When a neutral interstitial hydrogen atom (Hᵢ) in Ti₂V₈GeSi₅ (P1, #1) (supercell size: 32 atoms, reference: pure elements) is calculated with HSE (remark: doubtful: it includes the strain energy of another functional's geometry), the E_form is -0.4 eV.
When CdHg₅Te₆ (P31m, #157) is calculated with PET-OMAD-S (machine-learned potential), the transverse acoustic velocity vT in polycrystalline form is 1.188 km s⁻¹ and the Debye characteristic temperature from elastic data is 122.5 K.
When a (001) film of HfNb₂Ge (roughly 8 angstroms thick, using the ordered phase's crystallographic axes, outermost niobium atoms replaced by zirconium) is calculated with HSE, the work function Φ is 4.0 eV.
We ran GGA-PBEsol on TaNb2N3 (P-3m1) and found that its DOS within ~0.4 eV of EF is 0.206 states/eV per atom.
We ran GGA-PBEsol on Hf₃TiMo₄N₄ (I4mm, #107) and found that its DOS within ~0.4 eV of EF is 0.461 states/eV per atom, its polycrystalline shear modulus in the Voigt-Reuss-Hill approximation is 151.3 GPa, its polycrystalline Young's modulus (Hill) is 382.5 GPa, its frequency of the highest optical mode at Γ in the computed cell is 613.2 cm-1, its enthalpy of mixing ΔH_mix from the P4/nmm end members HfMoN and TiMoN is 14.82 meV per atom and its Poisson's ratio (Hill) is 0.264.
We ran GGA-PBEsol on Sr₃MgC₈ (Cm, #8) and found that its average volume per atom is 17 A^3/atom.
When zinc blende CdTe (F-43m, #216) is calculated with GGA-PBEsol, the computed widest band gap in the vicinity of the Fermi level is 0.589 eV and the computed energy gap between occupied and unoccupied states is 0.589 eV. When CdTe (F-43m) is measured, the band gap is 1.45 eV (298 K).
We ran HISS on IrPt₃Ni₃ (0001) (R-3, #148) (8.6 Å slab) (remark: doubtful: it includes the strain energy of another functional's geometry) and found that its E_surf is 1.5 J m⁻².
When Ti₂MoWGe₄Si₄ (C222, #21) is calculated with GGA-PBEsol, the B0 is 166 GPa.
When neutral antisite molybdenum on the zinc sublattice (Mo_Zn) in MoPd₆Zn (P4/mmm, #123) (supercell size: 32 atoms, reference: pure elements) is calculated with PET-OMat-S (machine-learned potential), the E_form is 2.0 eV.
When a tantalum substitutional on hafnium (Ta_Hf) (12-fold site) in Hf₆VAs₂ (P31m, #157) (1/18 substitution) is calculated with LDA (remark: doubtful: it includes the strain energy of another functional's geometry), the substitution energy is 0.2 eV.
We ran HSE12 on a neutral vacancy on the zinc sublattice (V_Zn) in RhCoZnAl (F-43m, #216) (32 atoms/cell) and found that its DOS within ~0.4 eV of EF is 0.308 states/eV per atom.
We ran r²SCAN on the (001) surface of SrIrIn2 (Cmcm) (12.1 Å film) and found that its work function Φ is 3.8 eV.
We ran WC on CaBiS₂Cl (100) (C2/m, #12) (13.2 Å slab) and found that its E_vac − E_VBM is 5.4 eV.
When Ag₂SiSeTe₂ (Cmc2₁, #36) is calculated with LDA (remark: doubtful: the gap is so narrow that the bands may be inverted), the hole effective mass mh* harmonically averaged over directions is 0.549 mₑ.
When SrMg4 (I4/m) is calculated with GGA-PBEsol, the average volume per atom is 27 A^3/atom. As measured, SrMg4 (P63/mmc) has a volume of 30.15 Å³/atom (diffraction).